{"formula": "CdI2", "case": "Al substituting for Cd in a sheet, under +2.25% of biaxial strain in its plane, 25% Al", "xc": "PBEsol", "remark": "doubtful: the moment doesn't fit the electron count, so bands are partly filled on this k-mesh", "cell spin magnetic moment [μB]": 0.891, "maximum spin magnetic moment on a single atom [μB]": 0.200}
{"formula": "MgZn2O3", "sg": "Pmm2", "case": "neutral O vacancy (site 4 of 4), 24-atom cell", "xc": "r2SCAN", "calculated largest gap near EF [eV]": 1.471, "calculated E_LUMO − E_HOMO [eV]": 1.471, "expt.": "MgZn2O3 (alloy, P63mc): band gap 3.99 eV (film, optical transmission)"}
{"formula": "Sr2ZrSnO6 (strontium zirconium tin oxide)", "sg": "I4/m, No. 87", "xc": "r2SCAN", "electron effective mass m* [m_e]": 0.53}
{"formula": "LaPd2Ge2", "sg": "Fmmm", "case": "Al substituting for Ge, under +1.6% of biaxial strain in the (110) plane (on the ordered crystal's own axes), 25% Al", "xc": "RPBE", "N(E) within ~0.4 eV of EF [states/eV per atom]": 0.645}
{"formula": "PdPb2", "sg": "I4/mcm", "case": "Ag substituting for Pd, 1 in 8", "xc": "PBE", "N(E) within ~0.4 eV of EF [states/eV per atom]": 0.468}
{"formula": "FeNiB2 (iron nickel boride)", "sg": "Amm2, No. 38", "xc": "LDA", "cell volume per atom [Å^3/atom]": 7.5}
{"formula": "scheelite HfGeO4", "case": "neutral Ge antisite on the Hf site, 24-atom supercell, referenced to the pure elements", "xc": "PET-OMat-S (machine-learned potential)", "E_f [eV]": 8.07}
{"formula": "θ-Al2O3", "sg": "C2/m, No. 12", "case": "neutral missing Al atom (6-fold site), in the aluminum-rich limit, using a cell of 30 atoms", "xc": "PET-OMat-S (machine-learned potential)", "E_f [eV]": 12.27}
{"formula": "BaTiO3 (barium titanium oxide)", "sg": "Pm, No. 6", "case": "neutral missing Ti atom, 30-atom supercell", "xc": "PBEsol", "cell spin magnetic moment [μB]": 4, "maximum spin magnetic moment on a single atom [μB]": 0.379}
{"formula": "NaHS", "sg": "P21/m", "case": "neutral H interstitial, 36-atom cell, from the pure elements", "xc": "PBEsol", "E_f [eV]": 1.86}
{"formula": "CuZr2", "sg": "I4/mmm", "case": "(001) surface, 16.6 Å film", "xc": "PBEsol", "surface energy σ [J/m^2]": 2.31}
{"formula": "TiNbSi4", "sg": "Amm2", "case": "(010) surface, 5.3 Å film", "xc": "r2SCAN", "surface energy σ [J/m^2]": 2.07}
{"formula": "Sb8PTe11", "case": "free-standing 2D crystal", "xc": "PBE", "remark": "doubtful", "maximum spin magnetic moment on a single atom [μB]": 0.009}
{"formula": "fluorite-type CoSi2", "sg": "Fm-3m, No. 225", "case": "(111)-oriented surface, thickness t = 18.6 Å", "xc": "PBE", "surface energy σ [J/m^2]": 1.49}
{"formula": "ordered Mg0.25Hg0.25Cd0.5Te", "sg": "I-4, No. 82", "xc": "PBEsol", "B0 [GPa]": 40}
{"formula": "beta-CuCl", "case": "(11-20)-oriented surface, thickness t = 7.4 Å", "xc": "PBEsol", "electron affinity (EA) [eV]": 3.99}